Computed values

| Crystal | Space group | Case | Method | Remark | Result | expt. |
|---|---|---|---|---|---|---|
| NiPt2 | Fm-3m | - | GGA-PBE | - | N(E) within ~0.2 eV of E_F 1.250 states/eV per atom; electron spin polarization in an energy window around E_F -41.53 %; polycrystalline shear modulus in the Voigt-Reuss-Hill approximation 16.07 GPa; VRH Young's modulus 46.83 GPa; second-order elastic constant C11 185.6 GPa; second-order elastic constant C12 179.0 GPa | - |
| InGaS2 | P-3m1 | - | PBE+D3(BJ) | - | bulk elastic modulus 31 GPa | - |
| AlScFe₂O₆ | R3, #146 | - | r²SCAN0 | - | magnetic moment per atom 0.00 Bohr magnetons per atom | - |
| TaNbO₄ | Pmmm, #47 | pressurized to 6 GPa | MACE-MPA-0 (machine-learned potential) | - | average volume per atom 11.8 Å3/atom | - |
| Ga₄AlAs₅ | Cm, #8 | [010] axis strained uniaxially by -1% | GFN1-xTB (tight binding) | - | average volume per atom 23.4 Å3/atom | - |
| ZrMoSe₄ | - | two-dimensional (2D) nanosheet | PBE+SOC | doubtful | N(E) within ~0.2 eV of E_F 0.628 states/eV per atom | - |
| TaNbRu₂ | P4/mmm, #123 | - | PET-OMat-S (machine-learned potential) | - | polycrystalline shear modulus in the Voigt-Reuss-Hill approximation 74.95 GPa; VRH Young's modulus 202.4 GPa; second-order elastic constant C11 355.4 GPa; second-order elastic constant C12 148.8 GPa; second-order elastic constant C13 177.4 GPa; second-order elastic constant C33 310.8 GPa | - |
| wurtzite ZnS | P63mc | +2.4% biaxial strain in the (0001) plane, other dimensions held | Stillinger-Weber (force field) | - | strain energy 10.99 meV atom⁻¹; mean biaxial stress (tension positive) 3.609 GPa | - |
| Cu₂GaAlO₄ | P3̄m1, #164 | +3% biaxial strain parallel to (0001) | PBEsol+D3 | - | average volume per atom 10.9 Å3/atom | - |
| Hf₂TaNbC₄ | P2/m, #10 | - | PET-MAD-S 1.6 (machine-learned potential) | - | average volume per atom 11.7 Å3/atom | - |
| La₄PdNiO₈ | C2/m, #12 | pressurized to 4.5 GPa | HSE06 hybrid DFT | not the ground state | magnetic moment per atom 0.14 Bohr magnetons per atom | - |
| B₄N₃P | Pmm2, #25 | - | DFT-LDA | - | calculated band gap E_g 0.36 eV | - |
| CdHgZn₃S₅ | R3m, #160 | -2.25% biaxial strain parallel to (112̄0) | GGA-PBEsol | - | average volume per atom 21.0 Å3/atom | - |
| Sn₂OF₂ | C2/m, #12 | - | HSE06 hybrid DFT | - | calculated minimum vertical band gap 3.460 eV | - |
| SnPtS₄ | P2/m, #10 | -1.5% biaxial strain parallel to (001) | HSE06@PBE | - | calculated minimum vertical band gap 1.589 eV | - |
| NaAgClBr | R3m, #160 | - | HSE06@PBE | - | calculated minimum vertical band gap 3.636 eV | - |
| NaSrIn₃P₄ | P4̄3m, #215 | - | r²SCAN+D3(BJ) | - | calculated band gap E_g 0.72 eV | - |
| Ti₃Cr₂N₅ | C2/m, #12 | (010) plane strained biaxially by +1.6%, remaining dimensions unchanged | GGA-PBE | - | N(E) within ~0.2 eV of E_F 0.381 states/eV per atom; electron spin polarization in an energy window around E_F -9.07 %; maximum site-projected spin moment 2.476 μ_B | - |
| In₃GaP₄ | P4̄3m, #215 | - | HSE06@PBE | - | calculated band gap E_g 1.56 eV | In0.75Ga0.25P (P63mc): band gap = 1.6 eV (nanostructure, 10 K, photoluminescence assigned to band-to-band emission) |
| InGaSe₂ | P6₃mc, #186 | - | PBE+D3 | - | formation enthalpy -0.54 eV atom⁻¹ | - |
| Al2PAs | Pmn21 | - | DFT-LDA | doubtful | CBM effective mass 0.31 mₑ | - |
| PdNi₃GeSi₃ | Pm, #6 | -1.5% biaxial strain parallel to (100) | GGA-PBEsol | doubtful | strain energy 5.024 meV atom⁻¹ | - |
| Mg2Zn2S3Se | Amm2 | -2% biaxial strain in the (100) plane | PW91 | - | CBM effective mass 0.20 mₑ | - |
| FeNiO₂ | P3m1, #156 | (0001) plane strained biaxially by -3.6%, remaining dimensions unchanged | GGA-PBE | doubtful | magnetic moment per atom 1.30 Bohr magnetons per atom | - |
| HfCo₆Ge₃Si₃ | P6̄m2, #187 | pressurized to 6 GPa | GGA-PBEsol | - | average volume per atom 11.9 Å3/atom | - |
| Y₂ScAlO₆ | P6̄m2, #187 | +0.5% biaxial strain parallel to (0001) | r2SCAN meta-GGA | without LO-TO splitting | highest-frequency Γ mode without LO–TO splitting 854 1/cm | - |
| PbSi₇C₈ | P3m1, #156 | - | GFN1-xTB (tight binding) | - | CBM effective mass 0.57 mₑ | - |
| wurtzite ZnSe | P6₃mc, #186 | -1.2% biaxial strain parallel to (101̄0) | PBEsol+D3 | - | strain energy 2.141 meV atom⁻¹; mean biaxial stress (tension positive) -1.276 GPa | - |
| SnSSe | - | two-dimensional (2D) nanosheet | PET-OMAD-S (machine-learned potential) | - | frequency of the lowest Γ-point optical mode (negative values denote imaginary frequencies) -83.96 1/cm | - |
| trigonal Te | P3₁21, #152 | - | PW91 | without LO-TO splitting | highest-frequency Γ mode without LO–TO splitting 127 1/cm | highest zone-centre phonon = 141.2 cm⁻¹ (powder, Raman) |
| Na₂TaNbO₆ | P4/mmm, #123 | +3.6% strain along the [110] axis, no transverse cell relaxation | DFT-LDA | - | calculated band gap E_g 1.59 eV | - |
| MgNiPBr | Pmm2, #25 | - | MACE-MPA-0 (machine-learned potential) | doubtful: it relaxed to a cell whose proportions differ from the given one's by over 8%; without LO-TO splitting | highest-frequency Γ mode without LO–TO splitting 311 1/cm | - |